Calculated properties

* CsTl4AlS4 [I-4]: an optimally tuned hybrid with spin-orbit coupling computed bandgap 2.65 eV
* Co₄Fe₂ScTi [P4/mmm]: DFT-r2SCAN computed bandgap 0.00 eV
* orthorhombic Br₂Ca: DFT-HSE06 computed bandgap 5.93 eV
* TlSn2I5 [I4/mcm]: HSE06+D3 computed bandgap 1.88 eV; vs measured: band gap = 2.14 eV
* ordered Rb₀.₅Na₁.₅O [P2₁/m]: DFT-HSE06 computed bandgap 3.35 eV
* BeMoO4 [C2221]: DFT-r2SCAN computed bandgap 4.43 eV
* Br₂Te₂W₃ [P1̄]: DFT-HSE06 computed bandgap 1.93 eV
* Ac₂IK₃Te₄ [R3̄m]: DFT-HSE06 computed bandgap 2.64 eV
* BaF₆LiMgTl [F4̄3m]: DFT-HSE06 computed bandgap 6.24 eV
* CsPd2P2 [Cmcm], no spin: r2SCAN+rVV10 computed bandgap 0.00 eV
* ordered GeSe₀.₅S₁.₅ [C2]: DFT-r2SCAN computed bandgap 2.59 eV
* AuRbSe₃ [C2/c]: DFT-HSE06 computed bandgap 1.79 eV
* Rb2Li3GaO4 [Ibam]: DFT-HSE06 computed bandgap 5.32 eV
* Sb₂SnZn [I4̄2d]: DFT-HSE06 computed bandgap 0.58 eV; vs measured: band gap = 0.4 eV (chalcopyrite, 298 K)
* Cl₃RbSn [Pnma]: DFT-HSE06 computed bandgap 1.98 eV
* ε-FeO(OH) [Pmn21]: r2SCAN+rVV10 computed bandgap 1.27 eV
* ordered ZrI₁.₂₅Br₀.₇₅ [Cm]: HSEsol computed bandgap 0.99 eV
* KOCN [R3m], start: r²SCAN: GW (G0W0 from r2SCAN) computed bandgap 8.12 eV
* FN₃Na₂ [C2/m]: DFT-r2SCAN computed bandgap 4.71 eV
* vacancy-ordered double perovskite Cl₆Cs₂Tc: DFT-HSE06 computed bandgap 3.26 eV
* 2H-S₂W: rev-vdW-DF2 computed bandgap 0.97 eV; vs measured: band gap = 1.4 eV (indirect, bulk)
* BaGa₂O₄ [I4̄]: DFT-HSE06 computed bandgap 4.95 eV
* RbRa2Nb3O10 [P1]: DFT-HSE06 computed bandgap 3.65 eV
* AsFe₂ [Pbcm]: DFT-r2SCAN computed bandgap 0.00 eV; vs measured: AsFe2 (P4/nmm): band gap = 0 eV (metallic, no gap)
* ordered Na₀.₅Li₀.₅N₃ [C2/m]: DFT-r2SCAN computed bandgap 4.35 eV
* Cl₄CsLiZn [I4̄]: r2SCANh computed bandgap 6.40 eV
* Cl₃RhTe₆ [R3̄c]: DFT-HSE06 computed bandgap 0.56 eV
* FFeO₄Se [C2/c]: r2SCAN+U computed bandgap 2.81 eV
* Cl₆CuTh [C2]: DFT-r2SCAN computed bandgap 1.23 eV
* CdI₃Tl [Pnma]: DFT-HSE06 computed bandgap 2.82 eV
* SbSeTeTl [P2₁/m]: DFT-HSE06 computed bandgap 0.73 eV
* Ge₂Li₄N₆Sr₃ [C2/m]: DFT-PBE computed bandgap 2.08 eV